DFT results

crystal & symmetry & case & measured & functional & a [Å] & cell parameter along the b axis [Å] & lattice parameter c [Å] & crystal density [g/cm³] & average nearest-neighbour interatomic distance [Å] & shortest S nearest-neighbour distance [Å] \\
\hline
Mo2SbS2 & P21/m & -1% biaxial strain in the (001) plane & Mo2SbS2 (P21/m): a = 6.509, b = 3.182, c = 9.355 Å (powder X-ray diffraction, on the paper's own axes) & PBEsol & 6.436 & 3.123 & 9.427 & 6.886 & 2.436 & 2.337 \\